| Formula | Symmetry | Case | Theory | Remark | Result | experiment |
|---|---|---|---|---|---|---|
| tin selenide | - | sheet, -1% biaxial strain in its plane | DFT-PBE | - | mean nearest-neighbour (NN) spacing 2.727 Å; thickness t measured between outermost atomic centres 2.772 Å; minimum first-shell distance around Se 2.727 Å | - |
| monoclinic ordered Ta0.25Nb0.75P | Cc | Cc order with 50% unlike pairs | WC | doubtful: it includes the strain energy of another functional's geometry | energy relative to the ordered C2 structure 0.166 meV per atom | - |
| Pb4SSe2Te | R3m | +1% biaxial strain in the (0001) plane | DFT (LDA) | - | hole effective mass (harmonic mean over directions) 0.121 m₀ | - |
| tetragonal LuYSc2O6 | P4/mmm | - | DFT-PBE | - | electron band mass 0.55 m₀ | - |
| ZrPdSn | F-43m | +0.75% biaxial strain in the (111) plane | MACE-MPA-0 (machine-learned potential) | - | volume 22.0 Å3/atom | unstrained ZrPdSn (F-43m): volume = 21.05 Å³/atom (diffraction) |
| tetragonal V2CrO6 | I-42m | - | DFT-PBE | - | calculated band-gap energy 0.00 eV | - |
| rhombohedral Sb10Te3 | R-3m | - | DFT-PBEsol | - | volume 30.5 Å3/atom | volume = 30.84 Å³/atom (293 K, diffraction) |
| Nb4P2O | P-6m2 | at 2 GPa | optB88-vdW | - | volume 15.9 Å3/atom | - |
| tetragonal lithium indium oxide | P4/mmm | at 15 GPa | DFT (LDA) | - | density of states N(E) averaged over approximately E_F ± 0.2 eV 0.059 states/eV per atom | - |
| rhombohedral SnGe2C | R3m | - | DFT-r2SCAN | - | density of states N(E) averaged over approximately E_F ± 0.2 eV 0.051 states/eV per atom | - |
| trigonal ordered Si0.5Ge0.25Sn0.25 | P3m1 | - | PET-MAD-S 1.6 (machine-learned potential) | - | lowest zone-centre optic mode frequency (negative when imaginary) 76.01 cm⁻¹ | - |
| monoclinic ordered SnPtS3.5Se0.5 | Cm | -3% uniaxial strain along [100] | r²SCAN+rVV10 | - | electron band mass 0.48 m₀ | - |